First-principles data

TlCl in Pm-3m
functional: HSE06+D3
remark: D3 may have made this false
calculated E_gap: 2.73 eV
experimental value: band gap 3.25 eV (CsCl structure, 4.2 K, indirect, X6+ to R6-)

CoP in Pnma
functional: HSE06
effective isotropic shear modulus μ: 124 GPa
orientation-averaged Young's modulus: 309 GPa
isotropic Poisson ratio ν: 0.247
elastic constant C11: 398 GPa
elastic constant C12: 111 GPa
elastic constant C13: 83.8 GPa

bcc Ta
functional: rVV10
effective isotropic shear modulus μ: 66.3 GPa
orientation-averaged Young's modulus: 179 GPa
isotropic Poisson ratio ν: 0.348
elastic constant C11: 260 GPa
elastic constant C12: 165 GPa
elastic constant C13: 165 GPa
experimental value: shear modulus 70 GPa, Young's modulus 186 GPa (bulk), Poisson's ratio 0.35 (body-centered cubic), C11 266 GPa (bcc), C12 161 GPa (bcc, single crystal, 298 K)

Fe4O5 in Cmcm
functional: r2SCAN+D4
V/N: 9.8 Å^3/atom
experimental value: volume 9.94 Å³/atom (diffraction)

CuSe3Br in Pmna
functional: PBE0
calculated E_gap: 2.87 eV
experimental value: CuSe3Br (phase not stated): optical gap 2.0 eV (single crystal, 298 K, approximate value, spectral reflectance)

α-VIr in Cmmm
functional: r2SCAN
V/N: 13.6 Å^3/atom
experimental value: volume 13.67 Å³/atom (diffraction)

B1 LaSe
functional: rVV10
V/N: 29.2 Å^3/atom
experimental value: volume 27.60 Å³/atom (diffraction)

PbHfO3 in Pbam
functional: AM05
elastic constant C33: 253 GPa
elastic constant C44: 71.8 GPa
elastic constant C66: 84.5 GPa

fluorite-type AuGa2
functional: revPBE
ΔEf: -0.24 eV per atom

Cd3As2 in I4_1/acd
functional: BLYP
lattice constant a: 13.261 Å
c-axis length: 26.573 Å
experimental value: a = 12.67, c = 25.48 Å (α, body-centered tetragonal, single crystal, X-ray Weissenberg photographs)

In4Te3 in Pnnm
functional: r2SCAN+rVV10
E_coh: 2.96 eV per atom

Heusler Ru2MnSi in Fm-3m
functional: PBE
μ_spin(Mn): 2.94 Bohr magnetons

CdP4 in P2_1/c
functional: PBE
V/N: 21.1 Å^3/atom
experimental value: volume 20.67 Å³/atom (diffraction)

A15 Nb3Sn in Pm-3n
functional: r2SCAN
lattice constant a: 5.304 Å
experimental value: a = 5.291 Å (Cr3Si type)

Fe2B2O5 in P-1
functional: RPBE
lattice constant a: 3.199 Å
b-axis lattice constant: 6.625 Å
c-axis length: 9.059 Å
angle between the b and c axes: 103.53 deg
lattice angle β: 89.08 deg
lattice angle γ: 93.76 deg
experimental value: a = 3.231, b = 6.157, c = 9.355 Å (single crystal, single-crystal diffraction, on the paper's own axes)

pyrochlore Y2Ti2O7
functional: r2SCAN0
remark: without LO-TO splitting
top zone-centre optical mode: 821 cm-1

thiospinel CuV2S4
functional: HSE06+D3
V/N: 16.6 Å^3/atom

NaBO2 in R-3c
functional: PBE+D3
calculated Eg^dir: 4.31 eV

tremolite (Ca2Mg5Si8O22(OH)2)
functional: HSE06
ΔEf: -2.87 eV per atom
experimental value: formation enthalpy -3.1101 eV/atom (tremolite, 298.15 K)

Sc2Al in P6_3/mmc
functional: optB86b-vdW
lattice constant a: 4.867 Å
c-axis length: 6.111 Å
experimental value: a = 4.888, c = 6.166 Å (Ni2In type, powder, X-ray diffraction)

Ba3Bi2TeO9 in P-3c1
functional: optB88-vdW
ΔEf: -2.15 eV per atom

Cd4P2I3 in Pbca
functional: HSE06
calculated Eg^dir: 2.29 eV

CsCuZrS3 in Cmcm
functional: r2SCAN+rVV10
lattice constant a: 3.765 Å
b-axis lattice constant: 15.307 Å
c-axis length: 9.818 Å
experimental value: a = 3.781 Å (single crystal, 293 K, single-crystal X-ray diffraction, on the paper's own axes)

alpha-Mg3Bi2 in P-3m1
functional: optB86b-vdW
lattice constant a: 4.672 Å
c-axis length: 7.408 Å
experimental value: a = 4.675, c = 7.416 Å (La2O3 type, low-temperature alpha form)